Ti2TaPd3Si2Ge (Pm) by r2SCAN -> density 8.858 g/cm³, mean distance to the nearest neighbour 2.514 Å, lattice constant a 6.458 Å, lattice constant b 3.743 Å, lattice constant c 6.467 Å, β of the conventional cell 119.7 °
Si2CGe (P-4m2), neutral Ge-site vacancy, 32 atoms per supercell by PBEsol -> density of states within about 0.4 eV of the Fermi level 0.165 states/eV per atom
NaLiGe2Si2N6 (Cm) by PBE -> longitudinal speed of sound in a polycrystal 8.402 km/s, transverse speed of sound in a polycrystal 4.914 km/s, elastic Debye temperature 722.6 K
Zn3SSe2 (P63mc), (10-10) surface, 10.3 Å film by RPBE+U (remark: doubtful: it includes the strain energy of another functional's geometry) -> surface energy 0.2 J/m²
strontium copper iron oxide (SrCuFeO3) (Amm2), (010)-oriented surface, film thickness 7.9 Å by rigid-ion Morse (force field) -> surface energy 1.4 J/m²
wurtzite BP (10-10) surface (P63mc), film thickness 13.8 Å by PBEsol -> surface energy 1.7 J/m²
trigonal Te (P3121), (10-11) surface, 8.4 Å film by PBEsol -> computed band gap 0.0 eV [experiment: bulk Te (P3121): band gap 0.34 eV (300 K)]
lithium beryllium phosphide (LiBeP) (P4/nmm) by SevenNet-l3i5+D3(BJ) (machine-learned potential) -> volume 12 Å³ per atom [experiment: volume 13.15 Å³/atom (diffraction)]
SiC (P3m1), P at the C position (site 4 of 5), sublattice concentration 1/20 by revTPSS (remark: doubtful: it includes the strain energy of another functional's geometry) -> substitution energy 2.7 eV
chromium tantalum oxide (CrTaO4) (Cmmm) by PBEsol (remark: without LO-TO splitting) -> top optical phonon 771 cm⁻¹
ordered InP0.8As0.2 (Cm), Ge at the P position (site 3 of 4), sublattice concentration 1/12 by optB88-vdW -> computed gap between filled and empty levels 0.000 eV
Bi2Sb2SeSTe4 (Cm) by PBE+D3 -> energy of mixing from BiSbSeTe2 and BiSbSTe2 in the Cm structure 1.499 meV/atom
ordered PtGe0.5Si0.5 (100) surface (Pmn21), film thickness 5.5 Å by PBE -> mean distance to the nearest neighbour 2.427 Å, distance between the film's outermost nuclei 3.809 Å, shortest distance between two atoms 2.388 Å
InGa2PSb2 (11-20) surface (P3m1), film thickness 8.7 Å by PET-MAD-S 1.6 (machine-learned potential) -> surface energy 0.4 J/m²
PdSb2 (Pa-3), (111) surface, 11.2 Å film by WC -> density of states within about 0.4 eV of the Fermi level 0.447 states/eV per atom
TiVWNbO8 (Pmmm) by PBEsol -> net moment 0.2 μB per atom